At the PBEsol level, PdNi3Si4 (space group Pm) (on the lattice of PdNi3Ge4) shows a mean distance to the closest neighbouring atom of 2.356 Å and an average distance from the Si site to its first coordination shell of 2.492 Å.

At the SCAN level, cubic O₃PbTi (space group Pm3̄m, no. 221) (optimized from Pm-3m input geometry) shows a computed smallest direct gap of 2.028 eV.

In experiments on F2Mg (P42/mnm), the band gap is 12.4 eV (reflectance). According to PBE, tetragonal F₂Mg has a computed band gap of 7.1 eV.

At the PBEsol level, Al₂CS (space group P3m1, no. 156) (biaxially strained by -2.4% in the (112̄0) plane) shows an electron effective mass m* of 0.37 mₑ.

At the PBE+D3(BJ) level, BGaO₂Se (space group Ima2, no. 46) shows a hole effective mass (harmonic mean over directions) of 2.481 mₑ.

According to PBEsol, N₃Nb₂Ta (space group Amm2, no. 38) (uniaxially strained by -1.5% along [100]) has a computed band gap of 0.0 eV.

According to PBEsol, Co₃Ir (space group R3̄m, no. 166) has an average volume per atom of 12 Å³ per atom.

According to PBE, As₃GaIn₂ (space group Imm2, no. 44) (strained +2.25% in shear between [001] and [100]) has a strain energy of 1.583 meV atom⁻¹ and a shear stress component of 0.828 GPa.

According to PBE, tetragonal gamma-AlLiO₂ (biaxially strained by +1% in the (001) plane) has a computed smallest direct gap of 4.720 eV.

At the HSE06 level, CdSe₂Sn (space group P3m1, no. 156) (lattice fixed to that of PbCdSe₂) shows a computed band gap of 1.2 eV.

According to MACE-MPA-0 (machine-learned potential), C₄Si₃Zr (space group P3m1, no. 156) has an enthalpy of formation of 0.0 eV/atom.

At the PBE level, CrMo₄N₆V (space group P3m1, no. 156) shows a mass per unit volume of 8.272 g/cm³, a mean distance to the closest neighbouring atom of 2.122 Å, a lattice constant a of 2.824 Å, a unit-cell edge length c of 16.59 Å and an average of the 6 shortest interatomic distances from the V site of 2.075 Å.

In the lab, GaSb (F-43m) shows a Knoop hardness of 4.4 GPa and a transverse speed of sound of 2.52 km/s. In the lab, GaSb (cubic, F-43m) shows a Debye temperature of 269 K (300 K). In the lab, GaSb (sphalerite, F-43m) shows a Poisson's ratio of 0.3. At the PBEsol level, wurtzite GaSb (space group P6₃mc, no. 186) shows a Poisson's ratio (Voigt–Reuss–Hill average) of 0.252, an empirical Vickers hardness estimate of 4.172 GPa, a polycrystalline shear wave velocity of 2.226 km/s and a Θ_D (elastic) of 240.9 K.

At the PBE level, C₂SiZr (space group P3m1, no. 156) (remark: doubtful) shows a hole effective mass (harmonic mean over directions) of 1.185 mₑ.

According to PBE0@PBE, a 2D slab of BiSbTe₃ (biaxial strain ε_∥ = +2.4%) (remark: doubtful) has a CBM depth below vacuum of 4.2 eV.

Measurements on O2Zr (P21/c) find a volume of 11.74 Å³/atom (diffraction). According to PBE, monoclinic O₂Zr (space group P2₁/c, no. 14) has an average volume per atom of 12 Å³ per atom.

When unstrained TaN (P-6m2) is measured, the volume is 10.78 Å³/atom (diffraction). According to PBE, theta-TaN (space group P-6m2) (+3.6% uniaxial strain along [0001]) has an average volume per atom of 11 Å³ per atom.

At the PBEsol level, GaAl2B2N5 (space group R3m) (remark: without LO-TO splitting) shows a highest optical phonon frequency at Γ of 1171 cm-1.

At the r2SCAN level, AsGaIn₃N₃ (space group Pm, no. 6) (uniaxially strained by -2.4% along [100]) shows an average volume per atom of 17 Å³ per atom.

According to r2SCAN+rVV10, HfSnTe3S (space group Pm) (remark: doubtful) has a N(E) within ~0.2 eV of E_F of 0.191 states/eV per atom.

At the PBE level, N₈Si₃Zr₃ (space group P6̄, no. 174) shows a mass per unit volume of 4.023 g/cm³, a mean distance to the closest neighbouring atom of 1.843 Å, a lattice constant a of 8.405 Å, a unit-cell edge length c of 3.171 Å and an average of the 4 shortest interatomic distances from the Zr site of 2.047 Å.

According to PET-OMat-S (machine-learned potential), AgCl₂Li (space group P4/mmm, no. 123) has a softest optical mode frequency at q = 0 (negative if unstable) of -81.27 cm-1.

According to LDA, Fe3RhN (space group Pm-3m) has an average volume per atom of 10 Å³ per atom.

According to rSCAN, PbSe₆SnTi₂ (space group P4/mmm, no. 123) (remark: doubtful: it includes the strain energy of another functional's geometry) has an enthalpy of formation of -0.6 eV/atom.